PET-OMAD-S (machine-learned potential) gives rhombohedral Ga7N4P3 (R3m) an elastic constant C44 of 51.40 GPa, a ν (Hill average) of 0.288 and a Vickers hardness predicted by an empirical model of 8.616 GPa.
optB88-vdW gives Br_Se (site 1 of 8) in triclinic Hf3S2Se8Ta2 (P1) (1 in 16) a mean density of states in a window of roughly ±0.4 eV centred on EF of 0.259 states/eV per atom.
r²SCAN predicts that a neutral Si vacancy in ScCu6Si2 (P4/mmm) (36-atom cell) has an average outward relaxation of the first-neighbor shell around the defect of -0.136 Å and a largest displacement of a host atom of 0.305 Å.
B3PW91 predicts that rhombohedral AuBa2BrS2 (R-3m) has a calculated VBM–CBM gap of 3.88 eV.
HSEsol gives orthorhombic CoH3Lu(1 0 0) surface (Cmcm) (3.5 Å film) a net spin moment of 0.20 μ_B/atom.
HSE06 gives In substituting for Ag in BaAg2Al (P63/mmc) (1 in 16) a mean density of states in a window of roughly ±0.4 eV centred on EF of 0.465 states/eV per atom.
r2SCAN+SOC predicts that trigonal Fe5Si (P-3m1) has a net spin moment of 1.92 μ_B/atom.
HSE06 predicts that tetragonal Be2GeP4Sn(1 0 0) surface (I-4) (13.2 Å film) (remark: doubtful: the cells may differ in a second way, such as a distortion that only some of them made, so their differences needn't come from the stated change) has a calculated direct band gap of 0.530 eV.
PET-OMat-S (machine-learned potential) gives trigonal Ga2Pt2ScSr(10-10) surface (P-3m1) (11.4 Å film) a surface energy σ of 1.19 J/m^2.
r²SCAN predicts that monoclinic Co2In2SbSn (Cm) has a mean density of states in a window of roughly ±0.4 eV centred on EF of 0.670 states/eV per atom.
HSE06 predicts that tetragonal Al5NbNiRu5 (I-4m2) has a mean density of states in a window of roughly ±0.4 eV centred on EF of 0.290 states/eV per atom.
r²SCAN gives tetragonal AsNpS(1 0 0) surface (P4/nmm) (3.8 Å film) a calculated VBM–CBM gap of 0.00 eV.
r²SCAN gives a neutral O vacancy (next to 1 Hf and 2 Ti) in HfNbTi2O8 (C222) (36-atom cell) an average outward relaxation of the first-neighbor shell around the defect of 0.043 Å and a largest displacement of a host atom of 0.091 Å.
PET-MAD-S 1.6 (machine-learned potential) gives β-silver gallate(0 1 0) surface (10.6 Å film) a surface energy σ of 1.17 J/m^2.
GGA-PBEsol predicts that monoclinic Cu2GaLa2 (C2/m) has a mean density of states in a window of roughly ±0.4 eV centred on EF of 0.886 states/eV per atom.
N12 gives monoclinic BaBiCuSe3 (P2_1/m) (remark: doubtful) a ⟨ε∞⟩ of 9.479 and a directionally averaged long-wavelength refractive index of 3.079.
BLYP predicts that the (10-11) surface of Cs2Sb2Al2O7 (P-3m1) (8.7 Å film) has a calculated VBM–CBM gap of 1.96 eV.
r2SCAN+rVV10 gives MgCdS2 (Pmc21) a formation energy of -1.27 eV/atom.
HSE06 predicts that tetragonal AgPS4Zn(1 0 0) surface (I-4) (8.5 Å film) has an ionization energy of 6.78 eV.
LDA gives V_Mn× (site 1 of 2) in rhombohedral Mn2O6SnZn (R3) (40-atom cell, from the pure elements) (remark: doubtful: it includes the strain energy of another functional's geometry) a formation energy of 2.90 eV.
GGA-PBEsol predicts that monoclinic Hg2Mg2SeTe3 (Pm) has a cell volume per atom of 32.1 Å³/atom.
GGA-PBEsol gives a (010) thin film of Mo3Ti (about 9 Å thick ({110} on the underlying cubic axes)) a lattice parameter along the a axis of 3.133 Å, a lattice parameter b of 8.869 Å, an average nearest-neighbor distance of 2.630 Å and a thickness d from the bottommost to the topmost atom of 6.553 Å.
PBEsol+D3(BJ) gives monoclinic BaFSbSe2 (P2_1/c) (remark: doubtful: it includes the strain energy of another functional's geometry) a formation energy of -1.72 eV/atom.
HSE06 predicts that V_Al× (13-fold site) in trigonal Al6RhZn2 (P31m) (27-atom cell, from the pure elements) (remark: doubtful: it includes the strain energy of another functional's geometry) has a formation energy of 0.51 eV.
HSE06 gives HNiOF (R3m) a calculated largest energy gap near the Fermi level of 5.274 eV, a calculated occupied-unoccupied gap of 5.274 eV and a largest atomic spin magnetic moment of 1.742 μ_B.
SevenNet-l3i5 (machine-learned potential) gives Ti17Sn (Cmme) (far pair) a defect–defect interaction energy (negative if attractive) of 0.001 eV.
r2SCAN+SOC gives Si_i× in orthorhombic La2Ru5Si4 (Fmmm) (33-atom cell) (remark: doubtful: the average over energy may be far from the value at the Fermi level itself, and can even change the other way) a mean density of states in a window of roughly ±0.4 eV centred on EF of 0.320 states/eV per atom.
r2SCAN+SOC gives tetragonal PSc5Se4 (I4/m) a mean density of states in a window of roughly ±0.4 eV centred on EF of 0.468 states/eV per atom.
PET-MAD-S 1.6 (machine-learned potential) gives orthorhombic antimony tritelluride (Fdd2) a cell volume per atom of 34.2 Å³/atom. Experiment gives Sb2Te3 (R-3m) a volume of 31.97 Å³/atom (302 K, diffraction).
HSE06 gives monoclinic ordered Ga0.75Al0.25Sb (Pm) a calculated largest energy gap near the Fermi level of 0.763 eV and a calculated occupied-unoccupied gap of 0.763 eV.
r²SCAN gives V_As× (site 4 of 8) in trigonal ordered Ga0.25Al0.75As (P3m1) (64-atom cell, from the pure elements) a formation energy of 4.21 eV.
MACE-MPA-0 (machine-learned potential) predicts that ScHfAg (Pnma) has a formation energy of -0.13 eV/atom.